DFT results

compound & symmetry & case & measured & functional & remark & result \\
\hline
Hf1 N2 W1 & P$\bar{6}$ & (10$\bar{1}$0) in-plane biaxial strain of -1.6% & - & DFT-HSE06 & - & density of states within about 0.4 eV of the Fermi level 0.097 states/eV per atom \\
NaErO2 & I41/amd & - & - & MACE-MPA-0 (machine-learned potential) & - & lowest optical phonon at the zone centre (negative if imaginary) 94.47 cm⁻¹ \\
N2 Nb1 Zr1 & P$\bar{6}$m2 & - & - & PBEsol+SOC & doubtful: it includes the strain energy of another functional's geometry & energy of formation -1.57 eV per atom \\
Hf1 Li4 S4 & I$\bar{4}$2m & - & - & WC & - & elastic Debye temperature 246.8 K \\
Pt1 Se1 Te1 & P$\bar{3}$m1 & - & - & rMS-RPBEl & - & density of states within about 0.4 eV of the Fermi level 0.348 states/eV per atom \\
C40 chromium disilicide & P6$_{2}$22 & -1% [0001] uniaxial strain & - & DFT-PBEsol & - & energy relative to the unstrained cell 1.492 meV/atom; uniaxial stress, positive in tension -4.075 GPa \\
cubic perovskite strontium nickelate & - & - & - & r²SCAN+SOC & doubtful & net moment 0.27 μB per atom \\
Ag1 Ge2 Te3 & C2/c & - & - & mBEEF & - & calculated band gap 0.00 eV \\
Ga1 Mg1 Pt4 Y2 & P$\bar{3}$m1 & - & - & DFT-HSE06 & doubtful: it includes the strain energy of another functional's geometry & energy of formation -1.21 eV per atom \\
Bi4 Mg1 O8 & P$\bar{1}$ & - & - & DFT-PBEsol & - & energy of formation -1.38 eV per atom \\
Al1 Co1 Pt1 Zr1 & F$\bar{4}$3m & in the TiCoPtAl lattice & - & DFT-PBEsol & - & net moment 0.18 μB per atom \\
chalcopyrite silver aluminum selenide & - & +0.8% [110] uniaxial strain & unstrained AgAlSe2 (chalcopyrite, I-42d): band gap = 2.55 eV & r²SCAN0 & - & calculated smallest direct gap 3.277 eV; median energy of the optical transitions 7.581 eV \\
lithium cyanamide (Li$_{2}$CN$_{2}$) & I4/mmm & - & - & DFT-r2SCAN & - & hole mass (harmonic mean over directions) 1.154 m_e \\
gamma-glycine (C$_{2}$H$_{5}$NO$_{2}$) & - & at 2 GPa & C2H5NO2 (P31) at ambient pressure: optical gap = 4.86 eV (UV-vis transmission) & DD-r²SCANH & - & calculated band gap 9.37 eV \\
beta-tin selenide & - & (001) in-plane biaxial strain of +3% & unstrained SnSe (Fm-3m): volume = 27.27 Å³/atom (diffraction) & rVV10 & - & volume 29.4 Å³ per atom \\
BaSrCd2 & R3m & - & - & DFT-PBEsol & - & volume 39.9 Å³ per atom \\
Al2 Ga2 S5 Se1 & C2 & (001) in-plane biaxial strain of -0.75% & - & DFT-r2SCAN & - & volume 18.0 Å³ per atom \\
Bi1 In1 Pd4 Sb2 & P1 & - & - & DFT-HSE06 & doubtful: it includes the strain energy of another functional's geometry & energy of formation -0.57 eV per atom \\
Ag2 In2 Sn3 & I4/mmm & - & - & DFT-r2SCAN & - & density 8.033 g/cm³; mean distance to the nearest neighbour 3.104 Å; lattice constant a 3.264 Å; lattice constant c 31.10 Å; mean distance from the Ag site to its 12 nearest neighbours 3.129 Å \\
S3 Sb4 Se2 Te1 & P3m1 & -1.5% [1$\bar{1}$00] uniaxial strain & - & MACE-MPA-0+D3(BJ) (machine-learned potential) & - & volume 26.3 Å³ per atom \\
Ge7 Se6 Te1 & C2/m & at 6 GPa & - & DFT-r2SCAN & - & calculated band gap 0.00 eV \\
Mg3PdAu5Zn3 & Imm2 & - & - & DFT-HSE06 & - & calculated band gap 0.00 eV \\
Fe1 H1 Sn1 & Pmma & - & - & DFT-r2SCAN & - & net moment 0.65 μB per atom \\
Cd1 P2 Rb2 Sr1 & P$\bar{4}$m2 & - & - & r²SCAN+D4+SOC & - & calculated band gap 1.13 eV \\